Calculated properties

Crystal, Space group, Case, observed, Theory, Result
GaAlAs2, P-4m2, on the lattice of GaAlP2, -, DFT-PBE, calculated lowest direct band-gap energy E_dir 1.364 eV
wurtzite indium monophosphide, #186, -, "InP (P63mc): band gap 1.42 eV (nanostructure, 300 K, photoluminescence)", GW (G0W0 from PBE), calculated electronic band gap 1.1 eV